Simulation summary

formula, space group, system, experiment, functional, remark, volume [Å³/atom]
B2 AlRu, -, -, volume 13.39 Å³/atom (diffraction), r²SCAN-L, -, 13.4
tetragonal O2Zr, -, at 10 GPa, O2Zr (P42/nmc) at ambient pressure: volume 11.16 Å³/atom (diffraction), SCAN+rVV10, -, 10.7
CsI6Pb2Rb, "Pmn21, #31", -, -, DFT-PBEsol, -, 42.8
BHf2Ru6, "Fm-3m, #225", -, -, SCAN+rVV10, -, 13.9
MgZn2AsClI2, Pm, -, -, DFT (LDA), -, 28.1
CoFeNb10, "I4/mmm, #139", -, -, PET-OMat-S (machine-learned potential), -, 17.1
Be2Zn3Se4Te, R3m, -2% biaxial strain in the (11-20) plane, -, hybrid DFT (HSE06), -, 21.2
EuGe2-type BaSi2, -, -2.4% uniaxial strain along [0001], unstrained BaSi2 (P-3m1): volume 25.20 Å³/atom (diffraction), DFT-PBEsol, -, 24.3
ilmenite NiO3Ti, -, -1% uniaxial strain along [0001], unstrained NiO3Ti (R-3): volume 10.08 Å³/atom (diffraction), hybrid DFT (HSE06), not the ground state, 10.0
O11Sc2Ti4, "C2/m, #12", -, -, r²SCAN+D3(BJ)-ATM, -, 11.7
IrSbTe, "P213, #198", -, -, PET-MAD-S 1.6 (machine-learned potential), -, 22.5
Ba2NSbZn, "P4/mmm, #123", -, -, HISS, -, 28.2
OSc2Se, "R-3m, #166", -, -, DFT (r2SCAN), -, 15.3
Cu2CdGeS3Se, Cm, -, -, DFT-PBEsol, -, 20.1
CdCo2P2, "I4/mmm, #139", -0.75% biaxial strain in the (100) plane, -, DFT-PBEsol, -, 12.9
AlAuZr, "P63/mmc, #194", -3% uniaxial strain along [11-20], -, HSEsol, -, 17.8